Calculated properties

| compound | space group | system | functional | result | measured |
|---|---|---|---|---|---|
| Sr3LaBi3 | No. 9 | - | perturbation theory (r2SCAN) | high-frequency dielectric constant used as input to AMSET 12.4 | - |
| WN2 | No. 194 | - | DFT-r2SCAN | mean atomic volume 9.5 A^3/atom | WN2 (R-3m): volume = 13.18 Å³/atom (diffraction) |
| NaBiGeS4 | P4/nnc | - | r2SCAN+rVV10 | calculated density 3.96 g/cm³; cohesive energy Ec 3.46 eV per atom | - |
| Cs2Cu2W3O12 | No. 19 | - | r2SCAN+U | formation energy -1.92 eV per atom | - |
| (11-1) NaVCl6 surface | No. 15 | - | r2SCAN+rVV10 | valence band maximum below the vacuum level 7.55 eV | - |
| W7N | Amm2 | - | DFT-r2SCAN | electrical resistivity at 300 K 18.5 μΩ-cm | - |
| K2SnTe5 | No. 140 | - | DFT-r2SCAN | net spin moment 0.00 μ_B/atom | - |
| KNbO2 | No. 194 | - | r2SCANh | theoretical direct gap Eg^dir 2.27 eV; theoretical band gap in the presence of spin-orbit coupling 1.88 eV; calculated density 5.43 g/cm³; E_compound − E_competing phases 15 meV atom⁻¹ | - |
| BiRe2O6 | No. 15 | - | DFT-PBEsol | ρel-ph (T = 300 K, lowest-resistivity direction) 26.87 μΩ-cm; maximum-to-minimum directional resistivity ratio 9.92; Ziman resistivity ρe-ph at T = 77 K 2.34 μΩ-cm; phonon-limited temperature coefficient of resistivity α (300 K) 0.491 % per K; Drude transport lifetime τtr at T = 300 K 21.3 fs; PBEsol plasma energy 2.41 eV | - |
| Ba6Sn2OS | P21/c | - | DFT-r2SCAN | formation energy -1.49 eV per atom | - |
| Ca2ScNbO6 | R3 | - | DFT-HSE06 | theoretical band gap 5.19 eV | - |
| WO3 | No. 14 | - | r2SCAN+U | formation energy -2.20 eV per atom | WO3 (yellow, P21/c): formation enthalpy = -840 kJ/mol (298 K) |
| La3YSi8 | No. 115 | spin-orbit: if heavy | isotropic Eliashberg theory in r2SCAN | isotropic Migdal–Eliashberg critical temperature 2.5 K | - |
| DyAlB4 | No. 65 | - | DFT-r2SCAN | electrical resistivity at 300 K 11.0 μΩ-cm | - |
| RaTaNbSe4 | No. 57 | temperature: 300 | DFT-r2SCAN | lattice thermal conductivity along [001] at 300 K obtained by solving the BTE with r2SCAN force constants 3.22 W/(m K) | - |
| CaSnTe2 | No. 12 | - | r2SCAN+rVV10 | net spin moment 0.00 μ_B/atom | - |